First-principles data

When BaFe2B2O7 [R32] is calculated with HSE06 (remark: not the ground state), the calculated widest gap in the density of states around E_F is 3.914 eV, the calculated energy gap between occupied and unoccupied states is 3.914 eV and the largest single-site spin moment (m_max) is 3.969 μ_B. We ran HSE06 on Hg substituting for Zn (site 1 of 2) in CdZn4O5 [I-4m2] (1 in 20) and found that its calculated widest gap in the density of states around E_F is 1.721 eV and its calculated energy gap between occupied and unoccupied states is 1.721 eV. We ran r2SCAN on a neutral vacant Hg site (Va(Hg)) (site 1 of 2) in HgZn2S3 [R3] (24-atom simulation cell) and found that its calculated widest gap in the density of states around E_F is 1.645 eV and its calculated energy gap between occupied and unoccupied states is 0.000 eV. We ran r2SCAN on a neutral Cl vacancy in Cs4Cl3Br [Pm-3m] (32-atom cell) and found that its calculated widest gap in the density of states around E_F is 4.253 eV and its calculated energy gap between occupied and unoccupied states is 0.477 eV. When NiVO4 [Imma] is calculated with HISS, the calculated widest gap in the density of states around E_F is 2.883 eV, the calculated energy gap between occupied and unoccupied states is 2.883 eV and the largest single-site spin moment (m_max) is 0.932 μ_B. We ran HSE06 on Ti on the Y site (Ti(Y)) in YScCu2Te4 [P2/m] (substitution level 1/4) and found that its calculated widest gap in the density of states around E_F is 0.785 eV, its calculated energy gap between occupied and unoccupied states is 0.785 eV, its net spin magnetisation per cell is 1 μ_B and its largest single-site spin moment (m_max) is 1.018 μ_B. When a neutral vacant Br site (Va(Br)) in HgC4N2H4Br2 [C2/m] (26-atom simulation cell) is calculated with DSH (remark: doubtful), the calculated widest gap in the density of states around E_F is 2.259 eV. When S on the O site (S(O)) (3-fold site) in Zn2WO4 [C2/c] (substitution level 1/16) is calculated with PBEsol, the calculated widest gap in the density of states around E_F is 1.000 eV and the calculated energy gap between occupied and unoccupied states is 1.000 eV. When Zr substituting for Y (6-fold site) in MgY2O4 [Imma] (1 in 8) is calculated with HSE12, the calculated widest gap in the density of states around E_F is 5.459 eV and the calculated energy gap between occupied and unoccupied states is 0.000 eV. We ran rVV10 on Zn on the Hf site (Zn(Hf)) in CdI2-type hafnium disulfide (substitution level 1/9) (remark: doubtful: the moment doesn't fit the electron count, so bands are partly filled on this k-mesh) and found that its calculated widest gap in the density of states around E_F is 1.001 eV and its calculated energy gap between occupied and unoccupied states is 0.000 eV. Experimentally, undoped HfS2 (1T layered, P-3m1) has a band gap of 2.0 eV. When a neutral Te-on-Cr antisite (Te(Cr)) in CsCrTe2 [R3m] (28-atom simulation cell) is calculated with HSE06, the calculated widest gap in the density of states around E_F is 0.860 eV, the calculated energy gap between occupied and unoccupied states is 0.000 eV, the net spin magnetisation per cell is 19 μ_B and the largest single-site spin moment (m_max) is 3.550 μ_B. When Rh substituting for Ta in KTaO3 [Pm-3m] (1 in 8) is calculated with HSE06, the calculated widest gap in the density of states around E_F is 1.389 eV, the calculated energy gap between occupied and unoccupied states is 0.741 eV, the net spin magnetisation per cell is 2 μ_B and the largest single-site spin moment (m_max) is 1.074 μ_B. When undoped KTaO3 (Pm-3m) is measured, the band gap is 3.5 eV (powder, diffuse reflectance). When Sb on the Sn site (Sb(Sn)) (site 1 of 2) in ZrSnS3Se [P3m1] (substitution level 1/6) is calculated with LC-ωPBE (remark: doubtful: the run may have ended in a false, metastable or unconverged electronic or spin state), the calculated widest gap in the density of states around E_F is 0.477 eV, the calculated energy gap between occupied and unoccupied states is 0.000 eV, the net spin magnetisation per cell is 0.500 μ_B and the largest single-site spin moment (m_max) is 0.082 μ_B. When K on the Cs site (K(Cs)) in Cs2ThCl6 [Fm-3m] (substitution level 1/8) is calculated with HSE06, the calculated widest gap in the density of states around E_F is 6.486 eV and the calculated energy gap between occupied and unoccupied states is 6.486 eV. When P substituting for N (site 2 of 7) in YSc5AlN7 [Cm] (1 in 14) is calculated with HSE06, the calculated widest gap in the density of states around E_F is 1.097 eV and the calculated energy gap between occupied and unoccupied states is 1.097 eV. We ran r2SCAN on Hg on the Al site (Hg(Al)) (next to 2 As and 2 P) in Ga4Al3P3As4 [Cm] (substitution level 1/6) and found that its calculated widest gap in the density of states around E_F is 1.322 eV and its calculated energy gap between occupied and unoccupied states is 0.000 eV. We ran DD-r2SCANH on Sb substituting for In (site 1 of 2) in monoclinic InVO4 [C2/m] (1 in 4) and found that its calculated widest gap in the density of states around E_F is 4.304 eV and its calculated energy gap between occupied and unoccupied states is 4.304 eV. We ran HSE06 on Te on the Br site (Te(Br)) (4-fold site) in cesium tribromide (CsBr3) [Pnma] (substitution level 1/24) and found that its calculated widest gap in the density of states around E_F is 1.990 eV, its calculated energy gap between occupied and unoccupied states is 1.261 eV, its net spin magnetisation per cell is 1 μ_B and its largest single-site spin moment (m_max) is 0.399 μ_B. We ran HSE06+D3(BJ) on a neutral vacant Zr site (Va(Zr)) (site 1 of 2) in zirconium diselenide (ZrSe2) [P63/mmc] (36-atom simulation cell) and found that its calculated widest gap in the density of states around E_F is 0.641 eV and its calculated energy gap between occupied and unoccupied states is 0.641 eV. In the lab, undoped ZrSe2 (P-3m1) shows a band gap of 1.18 eV. We ran r2SCAN on Cd7HgS6Se2 [P3m1] and found that its calculated widest gap in the density of states around E_F is 0.691 eV and its calculated energy gap between occupied and unoccupied states is 0.691 eV. When GeGa4Se7 [Pc] is calculated with HSE06, the calculated widest gap in the density of states around E_F is 2.486 eV and the calculated energy gap between occupied and unoccupied states is 2.486 eV. We ran HSE06 on W substituting for As in Cu3AsS4 [Pmn21] (1 in 4) and found that its calculated widest gap in the density of states around E_F is 0.947 eV. Experimentally, undoped Cu3AsS4 (Pmn21) has a band gap of 1.24 eV. When In on the Hg site (In(Hg)) in mercury sulfide (HgS) [P42/mnm] (substitution level 1/16) is calculated with HSE06, the calculated widest gap in the density of states around E_F is 0.472 eV and the calculated energy gap between occupied and unoccupied states is 0.000 eV. Experiment gives undoped HgS (red HgS, P3121) a band gap of 2.1 eV. When O on the N site (O(N)) in Y2ScAlN4 [I-4] (6.25% O substitution) is calculated with r2SCAN (remark: doubtful: the moment doesn't fit the electron count, so bands are partly filled on this k-mesh), the calculated widest gap in the density of states around E_F is 2.444 eV and the calculated energy gap between occupied and unoccupied states is 0.000 eV. When Cl on the O site (Cl(O)) (site 1 of 3) in YGaO3 [C2/c] (substitution level 1/24) is calculated with HSE06, the calculated widest gap in the density of states around E_F is 3.064 eV, the calculated energy gap between occupied and unoccupied states is 1.193 eV, the net spin magnetisation per cell is 1 μ_B and the largest single-site spin moment (m_max) is 0.072 μ_B. When a neutral vacant Si site (Va(Si)) (site 1 of 3) in TiSi3O8 [Pmmm] (36-atom simulation cell) is calculated with DD-RSH-CAM (remark: doubtful), the calculated widest gap in the density of states around E_F is 3.074 eV. We ran LDA on Rh on the Ge site (Rh(Ge)) in germanium disulfide (GeS2) [I-42d] (substitution level 1/10) and found that its calculated widest gap in the density of states around E_F is 0.690 eV and its calculated energy gap between occupied and unoccupied states is 0.000 eV. In the lab, undoped GeS2 (amorphous, glass) shows an optical gap of 3.2 eV (approximate). We ran PBEsol on MgTa2O6 [P42/mnm] and found that its calculated widest gap in the density of states around E_F is 2.929 eV and its calculated energy gap between occupied and unoccupied states is 2.929 eV. Measurements on it find an optical gap of 4.28 eV (at an unstated temperature, from the absorption edge in transmission, on a single crystal). We ran HSE06 on Ge substituting for Cu in Cu2HgSnS4 [I-42m] (1 in 8) and found that its calculated widest gap in the density of states around E_F is 0.583 eV and its calculated energy gap between occupied and unoccupied states is 0.000 eV. When undoped Cu2HgSnS4 (I-42m) is measured, the optical gap is 0.9 eV (at an unstated temperature). When a neutral Te-on-Zn antisite (next to 1 S, 1 Se and 2 Te) in Zn8SSeTe6 [Pmm2] (32-atom cell) is calculated with PBEsol, the calculated widest gap in the density of states around E_F is 0.684 eV and the calculated energy gap between occupied and unoccupied states is 0.000 eV. We ran r2SCANh on a neutral Se-on-Hf antisite (Se(Hf)) in HfZrS2Se2 [P21/m] (24-atom simulation cell) and found that its calculated widest gap in the density of states around E_F is 1.570 eV and its calculated energy gap between occupied and unoccupied states is 1.570 eV. When Cs on the Rb site (Cs(Rb)) (site 3 of 3) in Rb3KZn2Ge2 [Pm] (substitution level 1/12) is calculated with HSE06, the calculated widest gap in the density of states around E_F is 0.842 eV and the calculated energy gap between occupied and unoccupied states is 0.842 eV.